| formula | symmetry | case | functional | result | measured |
|---|---|---|---|---|---|
| calcium aluminum tantalum oxide (CaAlTaO5) | C2/c, #15 | - | a calculation of effective masses (r2SCAN on HSE06's structure, without spin-orbit coupling) | hole effective mass in the lightest direction 2.09 m_e; highest hole effective mass in any crystal direction 7.74 m_e; splitting between the top two valence bands at the VBM 0.35 eV; smallest splitting between the lowest and next conduction bands near the conduction band minimum 0.08 eV; closest approach in energy of the top valence band to the next lower band around the VBM 0.11 eV | - |
| intermetallic AgZn | Pnma, #62 | - | r2SCAN meta-GGA | magnetic moment 0.00 μB/atom | - |
| sodium thorium antimonide (Na2ThSb2) | P-3m1, #164 | - | r2SCAN+rVV10 | conduction-band density of states effective mass 3.08 m_e; m*_e along the lightest axis 0.60 m_e; m*_e along the heaviest axis 1.31 m_e; vertical energy gap from the conduction band edge to the next band up 0.89 eV; hole density-of-states effective mass 3.74 m_e; hole effective mass in the lightest direction 0.66 m_e | - |
| NaAlSeS | Pna2_1, #33 | - | r2SCAN meta-GGA | atomic volume 24.4 Å³ per atom | - |
| intermetallic LiSr2Mg3 | P6_3/mmc, #194 | wavelength: 300, thickness: 10 | DFT (PBE) | smallest eigenvalue of the plasma frequency tensor 3.74 eV; R(300 nm) 52 %; −ε′/ε″ (300 nm) 1.01; lightness L* 88; colour coordinate a* 4; CIELAB yellow-blue coordinate b* 10 | - |
| HfIrSn4 | P4/nbm | wavelength: 633, thickness: 10 | DFT (PBEsol) | mean absorption cross section per unit volume of a small sphere in water at wavelengths from 400 to 700 nm 10.5 μm² per μm³; mean absorption cross section per unit volume of a small sphere in water at wavelengths from 700 to 1350 nm 5.1 μm² per μm³; average interband ε_2 from 800 to 2500 nm 42.3 | - |
| zinc vanadium nitride (Zn2VN3) | Cmc2_1, #36 | - | HSE06 hybrid DFT | theoretical smallest direct band-gap energy E_g,dir 2.52 eV | Zn2VN3 (alloy, P63mc): band gap = 2.15 eV (film, optical transmittance edge) |
| GeAsSe | P-3m1, #164 | - | HSE06 with spin-orbit coupling | E_g (HSE06+SOC) 0.06 eV; E_inv (HSE06, negative for inverted bands) -0.55 eV | - |
| P2Se2S | C2, #5 | - | r2SCAN+rVV10 | static dielectric constant κ 8.3 | - |
| LiBaInAs2 | P3m1 | - | HSE06 hybrid DFT | ΔE_f -0.88 eV/atom | - |
| Cd2SeI2 | R-3m | - | r2SCAN+rVV10 | atomic volume 30.1 Å³ per atom | - |
| barium nitride (BaN) | C2/m, #12 | - | r2SCAN+D3 | maximum local moment m_max 0.24 Bohr magnetons; saturation magnetisation μ_0M_s 0.00 T; energy of the lowest non-ferromagnetic order relative to the ferromagnetic state -53 meV per magnetic atom | - |
| potassium dichloroiodate (KICl2) | P6_3/mmc, #194 | gap: HSE06, wavelength: 589, thickness: 500 | PBE with independent particles and HSE06's gap, at 589 nm | real part of the complex refractive index at 589 nm 1.84; 589 nm birefringence 0.843 | - |
| IrOF4 | I4/m, #87 | - | r2SCAN+D4 | ρ 6.14 g/cc | - |
| LiW2N4H3 | R3m, #160 | - | HSE06 with spin-orbit coupling | CBM spin splitting (HSE06) 37 meV; energy gap E_g from the HSE06 hybrid functional with spin–orbit interaction 1.33 eV; VBM spin splitting (HSE06) 482 meV; difference between the minimum direct gap and the fundamental gap (HSE06+SOC) 0.25 eV; HSE06 VBM valley splitting 482 meV | - |
| bismuth cadmium zinc oxide (Bi2CdZnO6) | R3, #146 | - | vdW-DF3-opt2 | ΔE_f -1.21 eV/atom | - |
| Li3Pd2 | R-3m | - | r2SCAN meta-GGA | ΔE_f -0.35 eV/atom | - |
| lanthanum iron nitride (La2FeN3) | Immm, #71 | - | r2SCAN meta-GGA | atomic volume 14.9 Å³ per atom | - |
| Ta8Ni8GeSi7 | Pm, #6 | - | r2SCAN, quasi-harmonic to first order | r2SCAN-calculated average linear thermal expansivity at room temperature 7.3 ppm/K; mean linear CTE (300–1000 K, r2SCAN) 8.0 ppm/K; r2SCAN Grüneisen parameter γ at room temperature 1.81; (∂P/∂T)_V at room temperature (r2SCAN) 5.05 MPa/K | - |
| strontium bromide (SrBr2) | Pnma, #62 | temperature: 300 | r2SCAN+rVV10 | relative weight of four-phonon processes in the scattering of heat-conducting phonons at room temperature (r2SCAN Boltzmann transport) 16 %; Λ_50 at room temperature (phonon BTE, r2SCAN) 3.5 nm | - |
| intermetallic TcRhGa2 | Fm-3m, #225 | - | r2SCAN meta-GGA | ΔE_f -0.36 eV/atom | - |
| GaSb2O6 | P4_2/mnm, #136 | - | r2SCAN meta-GGA | smallest eigenvalue of the plasma frequency tensor 2.95 eV; solar-weighted absorptance of a planar surface 71 %; −ε′/ε″ (633 nm) 0.00; R(633 nm) 3 %; luminous transmittance in daylight (10 nm film) 95 %; reflectance difference between polarizations at 633 nm 2 points | - |
| barium strontium cadmium arsenide (Ba2SrCd2As4) | C2/m, #12 | - | r2SCAN+rVV10 | atomic volume 28.3 Å³ per atom | - |
| CaMg2Sb2 | P-3m1 | - | r2SCAN+rVV10 | average electron effective mass 0.33 m_e | - |